Crystal  Symmetry  Theory  Remark  Average volume per atom [Å^3/atom]  expt.
Li₈Te₃SeO₁₆  P2, #3  SCAN  -  10.5  -
CdI₂  P3̄m1, #164  rVV10  -  36.6  volume 35.47 Å³/atom (diffraction)
Rb2K2Cd2SnSi  Amm2  PBEsol+D3  -  35.1  -
Ca₂PbBr₆  C2/m, #12  SevenNet-l3i5+D3(BJ) (machine-learned potential)  -  33.1  -
Ba₃Ca₃As₄P₂  R32, #155  HSE12  -  30.5  -
Hf₂Zr₂TaNb₃Sn₄  C2, #5  DFT (PBEsol)  -  20.5  -
Y₃Cu₄Si₂Ge₂  Cm, #8  r2SCAN meta-GGA  -  17.1  -
V₅Al₂  C2/m, #12  PET-OMat-S (machine-learned potential)  -  14.1  -
Ca₂Pd₆Ga  C2/m, #12  r2SCAN meta-GGA  -  18.0  -
ordered In₀.₅Ga₀.₅O  R3̄m, #166  HISS  -  12.3  -
Zr₆AlCrO₂  Amm2, #38  PET-OMat-S (machine-learned potential)  -  17.6  -
Co₄Ni₃Pd  P6̄m2, #187  PET-OMat-S (machine-learned potential)  -  11.4  -
Sr₄Zn₂N₂AsP  Pm, #6  PET-OMAD-S (machine-learned potential)  -  21.6  -
In₂AlAs₂Sb  Cm, #8  r2SCAN meta-GGA  -  28.5  -
W₂Co₃CuNi₂  C2, #5  SevenNet-0 (machine-learned potential)  doubtful: it relaxed to a cell whose proportions differ from the given one's by over 8%  12.2  -
Y3Cu2Ag  P4/mmm  HSE06 hybrid DFT  -  22.3  -
ordered In₀.₆Al₀.₄P  I4̄m2, #119  SevenNet-0 (machine-learned potential)  -  23.9  -
FeCo₃Ge  Cmcm, #63  DFT (PBEsol)  -  11.1  -
ScZrRuIr  Imm2, #44  PET-OMat-S (machine-learned potential)  -  17.2  -
Be₆CdHgS₈  F4̄3m, #216  HSE06 hybrid DFT  -  16.9  -
TiTa₅NiPt  Pmm2, #25  DFT (PBEsol)  -  16.2  -
Ir₂PdSn₄  R3̄m, #166  DFT (PBEsol)  -  20.3  -
Sr₂BaCa₃N₂Sb₂  Fmmm, #69  r2SCAN+D3(BJ)-ATM  -  25.9  -
Ni₃PdCu₈Si₄  Immm, #71  PET-OMat-S (machine-learned potential)  -  11.9  -